Calculated properties

According to EAM (force field), TaW7 in Im-3m, no. 229 has a G_VRH of 144.1 GPa, an isotropic Young's modulus in the Voigt–Reuss–Hill (VRH) scheme of 371.2 GPa, a c11 of 473.5 GPa, a c12 of 202.4 GPa, a c44 of 150.0 GPa and a polycrystalline Poisson's ratio ν (Hill average) of 0.289.
Experiment gives Hf (P63/mmc) at ambient pressure a shear modulus of 55.8 GPa (polycrystal average from elastic constants) and a C33 of 196.9 GPa (single crystal, 300 K). Experiment gives Hf (hcp, P63/mmc) at ambient pressure a C11 of 181 GPa (single crystal) and a C13 of 66.1 GPa (single crystal, 298 K, contains 4.1 mass% Zr). Experiment gives Hf (hexagonal, P63/mmc) at ambient pressure a Young's modulus of 138 GPa (298 K). Experiment gives Hf (α, hcp, P63/mmc) at ambient pressure a C12 of 77.2 GPa (single crystal, 298 K, adiabatic). According to PET-OMAD-S (machine-learned potential), hcp Hf (at 4.5 GPa) has a G_VRH of 48.21 GPa, an isotropic Young's modulus in the Voigt–Reuss–Hill (VRH) scheme of 126.3 GPa, a c11 of 173.0 GPa, a c12 of 74.13 GPa, a c13 of 75.97 GPa and a c33 of 200.8 GPa.
According to DFT (PBEsol), As2BGa in P-4m2, no. 115 (-2.4% uniaxial strain along [110]) has a G_VRH of 67.51 GPa, an isotropic Young's modulus in the Voigt–Reuss–Hill (VRH) scheme of 165.5 GPa, a strain energy per atom of 4.065 meV/atom, an axial stress under uniaxial loading (tensile positive) of -2.749 GPa, a polycrystalline Poisson's ratio ν (Hill average) of 0.226 and a polycrystalline longitudinal elastic wave velocity vl of 5.934 km/s.
At the DFT (PBEsol) level, cristobalite-type BO4P shows a G_VRH of 59.67 GPa, an isotropic Young's modulus in the Voigt–Reuss–Hill (VRH) scheme of 132.5 GPa, a c11 of 144.5 GPa, a c12 of -37.96 GPa and a c13 of 43.68 GPa.
According to DFT (PBE), NaCl-type BaSe has a G_VRH of 21.21 GPa, an isotropic Young's modulus in the Voigt–Reuss–Hill (VRH) scheme of 53.19 GPa, a c11 of 80.17 GPa, a c12 of 13.91 GPa and a c44 of 15.62 GPa.
According to PET-OMAD-S (machine-learned potential), CdHg3Te4 in P-43m has a G_VRH of 9.81 GPa, an isotropic Young's modulus in the Voigt–Reuss–Hill (VRH) scheme of 27.12 GPa, a maximum zone-centre phonon frequency ω_max of the modelled cell of 142.3 cm^-1, a mixing energy relative to CdTe and HgTe in the F-43m structure of 2.741 meV/atom, a polycrystalline Poisson's ratio ν (Hill average) of 0.382 and a polycrystalline longitudinal elastic wave velocity vl of 2.639 km/s.
According to PET-OMAD-S (machine-learned potential), Al2PN in R3m has a G_VRH of 57.81 GPa, an isotropic Young's modulus in the Voigt–Reuss–Hill (VRH) scheme of 148.5 GPa, a c11 of 186.0 GPa, a c12 of 69.34 GPa, a c13 of 65.76 GPa and a c33 of 270.8 GPa.
According to DFT-LDA, C5Si3 in P-43m, no. 215 has a G_VRH of 227.0 GPa, an isotropic Young's modulus in the Voigt–Reuss–Hill (VRH) scheme of 527.2 GPa, a maximum zone-centre phonon frequency ω_max of the modelled cell of 907.8 cm^-1, an enthalpy of mixing ΔH_mix with respect to pure Fd-3m silicon and Fd-3m carbon of 146.9 meV/atom, a polycrystalline Poisson's ratio ν (Hill average) of 0.161 and an empirical Vickers hardness estimate of 34.28 GPa.
At the DFT (PBEsol) level, AsCoS in P2_13, no. 198 shows a G_VRH of 118.7 GPa, an isotropic Young's modulus in the Voigt–Reuss–Hill (VRH) scheme of 285.3 GPa, a c11 of 364.7 GPa, a c12 of 56.68 GPa and a c44 of 99.64 GPa.
At the PET-OMat-S (machine-learned potential) level, Al2TaTi in I4/mmm, no. 139 shows a G_VRH of 71.11 GPa, an isotropic Young's modulus in the Voigt–Reuss–Hill (VRH) scheme of 181.8 GPa, a c11 of 180.0 GPa, a c12 of 130.0 GPa, a c13 of 103.9 GPa and a c33 of 196.1 GPa.
According to PET-OMAD-S (machine-learned potential), LiPZn in F-43m, no. 216 has a G_VRH of 54.17 GPa, an isotropic Young's modulus in the Voigt–Reuss–Hill (VRH) scheme of 128.5 GPa, a c11 of 130.6 GPa, a c12 of 36.93 GPa, a c44 of 59.69 GPa and a polycrystalline Poisson's ratio ν (Hill average) of 0.186.
At the DFT (PBEsol) level, InGaN2 in R-3m shows a G_VRH of 91.82 GPa, an isotropic Young's modulus in the Voigt–Reuss–Hill (VRH) scheme of 238.8 GPa, a c11 of 327.0 GPa, a c12 of 169.2 GPa and a c13 of 96.69 GPa.
According to SevenNet-0 (machine-learned potential), MoN2Zr in P4/nmm, no. 129 has a G_VRH of 46.87 GPa, an isotropic Young's modulus in the Voigt–Reuss–Hill (VRH) scheme of 132.0 GPa, a c11 of 367.6 GPa, a c12 of 245.5 GPa, a c13 of 155.5 GPa and a c33 of 338.6 GPa.
According to PET-OMAD-S (machine-learned potential), HgZn2S3 in P3m1 has a G_VRH of 25.94 GPa, an isotropic Young's modulus in the Voigt–Reuss–Hill (VRH) scheme of 69.06 GPa, a c11 of 104.3 GPa, a c12 of 47.10 GPa, a c13 of 46.08 GPa and a c33 of 129.8 GPa.
When unstrained AlSb (F-43m) is measured, the shear modulus is 31.9 GPa. When unstrained AlSb (zincblende, F-43m) is measured, the Young's modulus is 79.4 GPa (isotropic polycrystal average) and the Poisson's ratio is 0.33. According to DFT (PBEsol), AlSb in F-43m (+1.5% uniaxial strain along [001]) has a G_VRH of 29.08 GPa, an isotropic Young's modulus in the Voigt–Reuss–Hill (VRH) scheme of 73.62 GPa, a strain energy per atom of 1.153 meV/atom, an axial stress under uniaxial loading (tensile positive) of 0.836 GPa and a polycrystalline Poisson's ratio ν (Hill average) of 0.266.
At the MACE-MPA-0 (machine-learned potential) level, CMoN2Nb2 in P-6m2, no. 187 shows a G_VRH of 105.8 GPa, an isotropic Young's modulus in the Voigt–Reuss–Hill (VRH) scheme of 286.4 GPa, a c11 of 486.3 GPa, a c12 of 244.3 GPa, a c13 of 212.0 GPa and a c33 of 626.2 GPa.
At the PET-OMAD-S (machine-learned potential) level, geikielite (MgO3Ti) in R-3, no. 148 (at 2.5 GPa) shows a G_VRH of 89.98 GPa, an isotropic Young's modulus in the Voigt–Reuss–Hill (VRH) scheme of 231.3 GPa, a c11 of 335.2 GPa, a c12 of 151.8 GPa, a c13 of 100.9 GPa and a c33 of 263.9 GPa.
According to PET-OMat-S+D3(BJ) (machine-learned potential), AgPS4Zn in I-4, no. 82 has a G_VRH of 14.01 GPa, an isotropic Young's modulus in the Voigt–Reuss–Hill (VRH) scheme of 37.56 GPa, a c11 of 53.80 GPa, a c12 of 24.29 GPa, a c13 of 37.12 GPa and a c33 of 53.99 GPa.
When HLi (Fm-3m) is measured, the shear modulus is 35.6 GPa (polycrystal, 298 K, 7Li isotope, ultrasound), the Young's modulus is 78.1 GPa (polycrystal, 298 K, 6Li isotope, ultrasound), the C11 is 63.6 GPa (single crystal, ultrasonic sound velocity), the C12 is 14.76 GPa (single crystal, 298 K, natural Li isotopes, adiabatic), the C44 is 46.2 GPa (NaCl type, single crystal, 298 K, 7Li isotope, ultrasonic) and the Poisson's ratio is 0.106 (isotropic average of measured elastic constants). According to PET-OMAD-S (machine-learned potential), HLi in Fm-3m, no. 225 has a G_VRH of 37.62 GPa, an isotropic Young's modulus in the Voigt–Reuss–Hill (VRH) scheme of 84.56 GPa, a c11 of 87.14 GPa, a c12 of 12.63 GPa, a c44 of 37.86 GPa and a polycrystalline Poisson's ratio ν (Hill average) of 0.124.
According to PET-OMAD-S (machine-learned potential), O2Rb in I4/mmm, no. 139 has a G_VRH of 7.13 GPa, an isotropic Young's modulus in the Voigt–Reuss–Hill (VRH) scheme of 19.71 GPa, a c11 of 36.41 GPa, a c12 of 31.68 GPa, a c13 of 8.70 GPa and a c33 of 81.67 GPa.
At the PET-OMAD-S (machine-learned potential) level, C4HfNb2Ta in I-4m2, no. 119 shows a G_VRH of 152.3 GPa, an isotropic Young's modulus in the Voigt–Reuss–Hill (VRH) scheme of 385.3 GPa, a c11 of 578.7 GPa, a c12 of 122.0 GPa, a c13 of 117.0 GPa and a c33 of 584.3 GPa.
In the lab, SnTe (Fm-3m) shows a shear modulus of 20.8 GPa (isotropic average of measured elastic constants), a Young's modulus of 51.2 GPa (ultrasonic pulse echo), a C11 of 109.3 GPa (cubic, 293 K), a C12 of 7.5 GPa (298 K), a C44 of 9.69 GPa (298 K) and a Poisson's ratio of 0.267 (isotropic average of measured elastic constants). At the DFT (PBEsol) level, rock salt SnTe shows a G_VRH of 30.54 GPa, an isotropic Young's modulus in the Voigt–Reuss–Hill (VRH) scheme of 75.58 GPa, a c11 of 137.4 GPa, a c12 of 3.20 GPa, a c44 of 16.90 GPa and a polycrystalline Poisson's ratio ν (Hill average) of 0.237.
According to DFT (PBE), B1 HK has a G_VRH of 10.61 GPa, an isotropic Young's modulus in the Voigt–Reuss–Hill (VRH) scheme of 25.36 GPa, a c11 of 28.56 GPa, a c12 of 6.47 GPa, a c44 of 10.33 GPa and a polycrystalline Poisson's ratio ν (Hill average) of 0.195.
At the PET-OMAD-S (machine-learned potential) level, Si4VW in P4/mmm, no. 123 shows a G_VRH of 152.7 GPa, an isotropic Young's modulus in the Voigt–Reuss–Hill (VRH) scheme of 363.0 GPa, a c11 of 329.7 GPa, a c12 of 134.6 GPa, a c13 of 93.15 GPa and a c33 of 454.6 GPa.